{"formula": "BP", "case": "free-standing 2D crystal", "xc": "optB86b-vdW", "ionization potential [eV]": 5.24}
{"formula": "Mo4S3Se5", "sg": "P3m1", "case": "P substituting for S (site 1 of 3), 11.1% P", "xc": "PBE+D3(BJ)", "lattice constant a [Å]": 3.234, "lattice constant c [Å]": 24.67, "mean distance from the doped site to its 3 nearest neighbours [Å]": 2.437, "change in volume per atom [%]": -0.802}
{"formula": "PdNi", "sg": "R-3m", "case": "(10-10) surface, 3.9 Å film", "xc": "PET-OMat-S (machine-learned potential)", "surface energy [J/m²]": 1.69}
{"formula": "SrTe", "case": "(110) thin film, about 9 Å thick, with Ba for the outermost Sr", "xc": "PBEsol", "computed band gap [eV]": 1.48}
{"formula": "monoclinic WMoO4", "sg": "No. 8", "case": "free-standing 2D crystal, 1 layer", "xc": "PBE", "remark": "doubtful: it includes the strain energy of another functional's geometry", "formation energy [eV per atom]": -1.92}
{"formula": "2H-WTe2", "case": "free-standing 2D crystal, 3 layers", "xc": "LDA", "electron affinity [eV]": 3.97}
{"formula": "orthorhombic NbVO5", "sg": "No. 62", "xc": "HSE06", "computed widest gap near the Fermi level [eV]": 3.244, "computed gap between filled and empty levels [eV]": 3.244}
{"formula": "orthorhombic MgZn3O4(010) slab", "sg": "No. 38", "case": "7.9 Å film", "xc": "PBE", "remark": "doubtful: the gap is so narrow that the bands may be crossed or inverted", "computed band gap [eV]": 0.07, "experiment": "Mg0.25Zn0.75O (alloy, wurtzite, P63mc): band gap = 3.8 eV (film, 300 K, optical absorption)"}
{"formula": "LiSc", "sg": "P4/nmm", "case": "(100) surface, 9.6 Å film", "xc": "r²SCAN", "computed band gap [eV]": 0.00}
{"formula": "Cs2AgInCl6 double perovskite", "sg": "Fm-3m", "xc": "r²SCAN", "formation energy [eV per atom]": -1.67}
{"formula": "δ-AuSn(11-20) slab", "sg": "No. 194", "case": "6.5 Å film", "xc": "LDA (VWN)", "remark": "doubtful: it includes the strain energy of another functional's geometry", "surface energy [J/m²]": 0.92}
{"formula": "LiAgBa2F6", "sg": "Fm-3m", "xc": "PBE", "density [g/cm³]": 5.419, "mean distance to the nearest neighbour [Å]": 2.197, "lattice constant a [Å]": 8.514, "mean distance from Li to its 6 nearest neighbours [Å]": 1.947, "mean distance from Ag to its 6 nearest neighbours [Å]": 2.310}